Simulation summary

With hybrid DFT (HSE06), we obtain for TaLaAs [P4/nmm, tetragonal] an average volume per atom of 22.8 Å³/atom.
Calculations on SnAlY6C2 [Fm-3m, cubic] with DFT (r2SCAN) yield a lowest optical phonon frequency at Γ (imaginary shown as negative) of 55.07 1/cm.
Calculations on CdSr2C3N6 [C2/m, monoclinic] with DFT (LDA) yield a heat of formation of -0.78 eV atom⁻¹.
Calculations on ordered Ge0.5Si0.5C [P-6m2, hexagonal] with r²SCAN+D3(BJ) (remark: without LO-TO splitting) yield a highest phonon wavenumber at q = 0 (without LO–TO splitting) of 939 1/cm.
With MACE-MPA-0 (machine-learned potential), we obtain for Ga2AlB2As5 [Cm] a heat of formation of -0.07 eV atom⁻¹.
With hybrid DFT (HSE06), we obtain for BaLaRh2Ge2 [P4mm] (remark: doubtful: it relaxed to a cell whose proportions differ from the given one's by over 8%) a lowest optical phonon frequency at Γ (imaginary shown as negative) of 76.05 1/cm.
With DFT (PBEsol), we obtain for FeRuZrSc [F-43m, cubic] (biaxial ε∥ = -0.75%, (001) plane) (remark: without LO-TO splitting) a highest phonon wavenumber at q = 0 (without LO–TO splitting) of 269 1/cm.
With DD-RSH-CAM, we obtain for InTlCaBrCl3 [Cm, monoclinic] a computed E_gap of 5.06 eV.
With DFT (r2SCAN), we obtain for InSb (biaxial ε∥ = +3%, (001) plane) an average volume per atom of 36.2 Å³/atom. In experiments on unstrained InSb (F-43m), the volume is 34.12 Å³/atom (diffraction).
With MACE-MPA-0 (machine-learned potential), we obtain for Cu3Sr2Ge [R-3m, rhombohedral] (at the lattice parameters of Sr2Pd3Ge) a lowest optical phonon frequency at Γ (imaginary shown as negative) of -44.89 1/cm.
With DFT (LDA), we obtain for ordered In0.5Al0.5Se [Pnma, orthorhombic] a hole eff. mass (directional harmonic avg.) of 0.620 m₀.
Calculations on InBa3N3 [P63/m, hexagonal] (at the lattice parameters of Ba3GaN3) with hybrid DFT (HSE06) yield a computed E_gap of 1.10 eV.
With BEEF-vdW, we obtain for SrMgSi3 [I-4m2] (on the lattice of SrMgAl3) an electronic density of states near the Fermi level (within about 0.2 eV) of 0.285 states/eV per atom.
With MACE-MPA-0 (machine-learned potential), we obtain for BiNaK2 [F-43m, cubic] an average volume per atom of 35.8 Å³/atom.
Calculations on KBrCl2 [R-3m] with PBE0 yield a computed min. direct gap of 4.688 eV.
With DFT (r2SCAN), we obtain for ZrSb2 [P4/nmm, tetragonal] an average volume per atom of 24.6 Å³/atom. In experiments on ZrSb2 (Pnnm), the volume is 24.13 Å³/atom (diffraction).